Calculated properties

GST124 [R3m] / HSE03 (remark: doubtful: the step to a band edge, which was taken from another method's bands, may not hold here) / calculated band-gap energy 0.3 eV
TaW [Cmmm], (100)-oriented surface, 11.2 Å film / PW91 / calculated band-gap energy 0.0 eV
wurtzite zinc selenide [P63mc], (10-10)-oriented surface, 3.4 Å film / HSE06@PBE / calculated E_g^dir 3.301 eV; vs experiment: bulk ZnSe (wurtzite, P63mc): band gap = 2.8 eV (0 K, direct)
TiNbO4 [Cmmm], (100) surface, 6.6 Å film / PBEsol / surface energy γ 0.6 J/m²
Li3AlGa2O6 [C2/m] / PBEsol / relative permittivity ε_r (electronic contribution, averaged over directions) 3.527 / directionally averaged long-wavelength refractive index 1.878
SnPbGeSi3N8 [Pm] / PBE / formation energy referenced to the Pm phases of Sn2GeSi3N8 and Pb2GeSi3N8 6.284 meV/atom
InAlN2 [I-42d], neutral missing In atom, 32-atom cell, from the pure elements / PBE+D3(BJ) (remark: doubtful: it includes the strain energy of another functional's geometry) / formation energy 5.7 eV
CoNiB2 [Pmn21] / PBEsol / a 2.971 angstrom / cell parameter along the b axis 5.347 angstrom / cell parameter along the c axis 3.877 angstrom / theoretical density 7.508 g/cc / average nearest-neighbor distance ⟨d_NN⟩ 1.942 angstrom / smallest interatomic separation 1.797 angstrom
lanthanum tantalate [C2/m], (001)-oriented surface, 14.2 Å film / PBEsol / electron affinity (EA) 2.7 eV
Hf3ZrO8 [Amm2], neutral missing O atom (site 2 of 6), 24-atom cell / HSEsol / calculated widest band gap in the vicinity of the Fermi level 3.312 eV / calculated ε(lowest unoccupied) − ε(highest occupied) 2.046 eV
HfZrCN [R3m], O substituting for C, 1 in 7 / LDA / D(E) averaged from about 0.4 eV below to about 0.4 eV above E_F 0.245 states/eV per atom
CoNi3GeSi3 [Pm], neutral missing Ge atom, 32-atom cell, from the pure elements / r2SCAN+rVV10 (remark: doubtful: it includes the strain energy of another functional's geometry) / formation energy 2.2 eV
TaNbAsP [Imm2] / PBEsol / D(E) averaged from about 0.2 eV below to about 0.2 eV above E_F 0.152 states/eV per atom / average v_F 3.365 10⁵ m/s
magnesium metasilicate [C2/m] / SevenNet-l3i5 (machine-learned potential) / atomic volume 9 A^3/atom; vs experiment: MgSiO3 (Pbca): volume = 10.42 Å³/atom (diffraction)
MnFeGe4 [I422], (100) surface, 11.9 Å film / PBE / D(E) averaged from about 0.2 eV below to about 0.2 eV above E_F 0.610 states/eV per atom / spin polarization ratio near the Fermi energy -31.06 % / maximum site-projected spin moment 3.161 Bohr magnetons
Al2GaF9 [P-3m1] / r2SCAN (remark: doubtful: it includes the strain energy of another functional's geometry) / formation energy referenced to the Pm-3m phases of AlF3 and GaF3 4.581 meV/atom
CdPd5Au3In3Sn3 [Cm], close pair / r2SCAN (remark: doubtful) / energy change ΔE on forming the pair from isolated defects -0.331 eV
BiSbTe4 [C2/m], (010)-oriented surface, 4.6 Å film / PBEsol / VBM depth below vacuum 4.0 eV
InAlPAs [R3m], neutral As interstitial, 32-atom cell, from the pure elements / LDA (remark: doubtful: it includes the strain energy of another functional's geometry) / formation energy 2.7 eV
Zr4CN3 [R-3m], neutral N on the C site, 32-atom cell / PBE / mean outward displacement of first-shell atoms from the defect site 0.006 angstrom / maximum host-atom displacement 0.021 angstrom
sphalerite-type cadmium telluride / rev-vdW-DF2 / calculated widest band gap in the vicinity of the Fermi level 0.541 eV / calculated ε(lowest unoccupied) − ε(highest occupied) 0.541 eV; vs experiment: band gap = 1.45 eV (298 K)
epsilon-dititanium nitride [P42/mnm], (001)-oriented surface, 4.6 Å film / r2SCAN / E_vac − E_F 3.4 eV
LiI [P63mc], (10-10) surface, 11.9 Å film / TPSS / VBM depth below vacuum 6.6 eV; vs experiment: LiI (Fm-3m): ionisation energy = 7.3 eV (photoemission threshold)
Al3InAsSb3 [R3m] / PBEsol / directionally averaged hole effective mass (harmonic mean) 0.151 mₑ / VRH shear modulus G 27.95 GPa / E_VRH 71.57 GPa / ω_max(Γ) of the simulation cell 329.9 cm-1 / formation energy referenced to the P-43m phases of Al4AsSb3 and In4AsSb3 6.070 meV/atom